First-principles data

vdW-DF-C09 predicts that orthorhombic GaAlNP (space group Pmn2₁) has a calculated bandgap of 0.00 eV.

r2SCAN meta-GGA predicts that cubic Zn₂Ge (space group Fm3̄m) has a wavenumber of the lowest-lying optical phonon at the Brillouin zone centre (negative if imaginary) of 128.8 1/cm.

DFT-LDA gives rhombohedral aluminium carbide (space group R3̄m) (+1.5% biaxial strain parallel to (112̄0), zero out-of-plane strain) a calculated smallest direct gap of 1.942 eV.

Stillinger-Weber (force field) predicts that Hg4SeTe3 (space group P3m1) has a volume per atom of 32.2 Å³ per atom.

r2SCAN meta-GGA gives trigonal NiTeSe (space group P3m1) (in the PdTeSe lattice) a phonon-limited basal-plane resistivity at 300 K of 37.49 uOhm cm, a phonon-induced electrical resistivity in the c direction at 300 K of 45.62 uOhm cm, an electron-phonon coupling constant λ of 0.514 and an electron mean free path at 300 K of 4.798 nm.

HSE06 hybrid DFT predicts that rhombohedral MgCdZn₅O₇ (space group R3m) has a calculated smallest direct gap of 2.026 eV.

r²SCAN+SOC predicts that In4NPAs2 (space group R3m) has a near-Fermi-level density of states (DOS, window half-width ≈ 0.2 eV) of 0.075 states/eV per atom.

DFT (PBEsol) predicts that rhombohedral In₂Al₃N₄As (space group R3m) has a wavenumber of the lowest-lying optical phonon at the Brillouin zone centre (negative if imaginary) of 20.11 1/cm.

TASK gives rhombohedral ZnPbO₃ (space group R32) a calculated smallest direct gap of 0.629 eV.

DFT (PBEsol) gives trigonal Ga₃N₂P (space group P31m) an enthalpy of formation of -0.33 eV atom⁻¹.

r2SCAN meta-GGA predicts that In3AlAs3Sb (space group R3m) has a wavenumber of the lowest-lying optical phonon at the Brillouin zone centre (negative if imaginary) of 33.32 1/cm.

r2SCAN meta-GGA predicts that rhombohedral Hg₃S₂Se (space group R3m) has a volume per atom of 27.2 Å³ per atom.

B3LYP predicts that Li2InGaSe4 (space group I-4) (at 6 GPa) has a calculated smallest direct gap of 3.374 eV.

r²SCAN+rVV10 gives orthorhombic Ta₃NbW₂Mo₂ (space group Pmm2) a near-Fermi-level density of states (DOS, window half-width ≈ 0.2 eV) of 0.693 states/eV per atom.

r2SCAN meta-GGA gives Ga5P4Sb (space group Imm2) (+1% biaxial strain in the (100) plane, other dimensions held) (remark: without LO-TO splitting) an ω_max(Γ) of 370 1/cm.

DFT (PBEsol) gives CdBeSSe (space group Pmn21) (+2.4% biaxial strain in the (001) plane) a volume per atom of 21.0 Å³ per atom.

r2SCAN meta-GGA predicts that triclinic Sr₃Hf₃Sb₂P₄ (space group P1̄) has an enthalpy of formation of -1.20 eV atom⁻¹.

BLYP predicts that tetragonal NbAu₂ (space group I4/mmm) has a volume per atom of 19.0 Å³ per atom. Experimentally, NbAu2 (P6/mmm) has a volume of 16.89 Å³/atom (diffraction).

DFT (PBEsol) gives LuBiO4 (space group C2/c) a Debye temperature Θ_D from the average sound velocity of 345.9 K.

rev-vdW-DF2 gives α-molybdenum trichloride a net magnetization of 0.00 μ_B/atom.

DFT-LDA gives Li2AlIrO4 (space group P2/m) a volume per atom of 8.6 Å³ per atom.

r²SCAN+rVV10 predicts that orthorhombic Ca₂Pt₂CoNiP₄ (space group C222) has a near-Fermi-level density of states (DOS, window half-width ≈ 0.2 eV) of 0.395 states/eV per atom, a spin polarization near E_F of -13.39 % and a highest spin moment of any atom of 1.484 μ_B.

HSE06 hybrid DFT predicts that cubic TaRu₃ (space group Pm3̄m) has a calculated bandgap of 0.00 eV.

HSE06+D3 gives Bi4P2S3 (space group P-3m1) a calculated bandgap of 1.10 eV.

r2SCAN meta-GGA gives KLi2PO3S (space group Cm) (remark: without LO-TO splitting) an ω_max(Γ) of 1077 1/cm.

revTPSS predicts that cubic MgScCu₂ (space group Fm3̄m) has an enthalpy of formation of -0.16 eV atom⁻¹.

DFT-LDA predicts that cubic CuZnIn (space group F4̄3m) (in the PtZnIn lattice) has a near-Fermi-level density of states (DOS, window half-width ≈ 0.2 eV) of 0.342 states/eV per atom and a ⟨v_F⟩ of 12.40 10⁵ m/s.

r²SCAN+D3(BJ)-ATM gives KAlGeO4 (space group I-4) (on the lattice of KAlSiO4) (remark: without LO-TO splitting) an ω_max(Γ) of 943 1/cm.

r²SCAN+D3(BJ)-ATM predicts that hexagonal CsLuO₂ (space group P6₃/mmc) has a wavenumber of the lowest-lying optical phonon at the Brillouin zone centre (negative if imaginary) of 35.31 1/cm, a mean high-frequency relative permittivity of 3.945, a long-wavelength refractive index n_∞ averaged over polarisation directions of 1.986 and a signed birefringence (n_ε − n_ω) of -0.049.

DFT (PBEsol) predicts that In2Se (space group P-3m1) has an elastic tensor component C13 of 33.24 GPa, an elastic tensor component C33 of 61.50 GPa, an elastic tensor component C44 of 27.88 GPa, a VRH Poisson's ratio of 0.297, a speed of sound (longitudinal, polycrystalline) of 3.032 km s⁻¹ and a transverse elastic wave velocity in the polycrystal of 1.630 km s⁻¹.

DFT (PBEsol) gives cubic HfAuAl (space group F4̄3m) an effective mass of electrons of 0.31 m0.

DD-RSH-CAM gives monoclinic lead zirconium oxide (space group P2₁/m) (at 4 GPa) a calculated bandgap of 4.37 eV.